We ran r²SCAN, for the best-conducting or the mean polarisation on AlB2-type chromium diboride in #191 (remark: above a zero of ε1 at 1.20 eV that is too damped to count) and found that its lowest plasmon energy (best-conducting or mean polarization) is 11.18 eV.

When KBiZr2O6 in #146 is calculated with HSE06 hybrid DFT, the calculated energy gap is 4.8 eV.

When Cs2LaYS4 in #166 is calculated with DD-RSH-CAM with spin-orbit coupling, the calculated difference between the lowest direct and fundamental band gaps (E_dir − Eg) in DD-RSH-CAM is 0.35 eV.

When TaMoSe4 in P-6m2 is calculated with r2SCAN meta-GGA, the net magnetization is 0.1 μB per atom.

When nitryl chloride in #4 is calculated with r²SCAN+rVV10, the formation energy from the elements is -0.2 eV atom⁻¹.

We ran HSE06 hybrid DFT on Be2PdS3 in P42/mmc and found that its net magnetization is 0.0 μB per atom.

When ZnHf(BO3)2 in #148 is calculated with a fit to the RPA's screening (on r²SCAN's bands), the range-separation parameter μ is 1.50 Å⁻¹.

When BaHgGeSe4 in #40 is calculated with HSE06 hybrid DFT, the calculated min. direct gap is 2.12 eV. When it is measured, the band gap is 2.49 eV (orthorhombic).

We ran r²SCAN, of the electrons alone, at long wavelengths on LiMgVO4 in Cmcm and found that its n is 1.804 and its optical anisotropy Δn is 0.071.

We ran r2SCAN meta-GGA on AgGaS2 in C222 and found that its volume per atom is 21 Å³ per atom. In the lab, AgGaS2 (I-42d) shows a volume of 21.15 Å³/atom (diffraction).

We ran scattering in proportion to the density of states in r²SCAN with spin-orbit coupling on cadmium monouranate in #166 (temperature: 600, doping: 20) and found that its n-type Seebeck coefficient S (n = 10²⁰ cm⁻³, T = 600 K, scattering rate ∝ DOS) is -477 μV K⁻¹ and its Seebeck coefficient at 600 K and a hole concentration of 10²⁰ cm⁻³ (scattering rate proportional to the DOS) is 364 μV K⁻¹.

We ran the Bethe-Salpeter equation (on r²SCAN's bands, from G0W0's gap) on distrontium diphosphate in #62 and found that its calculated excitation energy of the lowest bright exciton (using the G0W0 quasiparticle gap) is 8.09 eV.

We ran r²SCAN with independent particles and HSE06's gap, at long wavelengths on cubic pyrochlore cadmium niobate and found that its static birefringence Δn (IPA) is 0.000 and its n(0) (IPA) is 2.28.

When Lu3Y2Ge3 in #193 is calculated with r2SCAN meta-GGA, the volume per atom is 24 Å³ per atom.

We ran r2SCAN meta-GGA on LaCoC2 in Cc and found that its calculated energy gap is 0.0 eV.

We ran r2SCAN meta-GGA on CaHf2S4 in C2/m and found that its volume per atom is 21 Å³ per atom.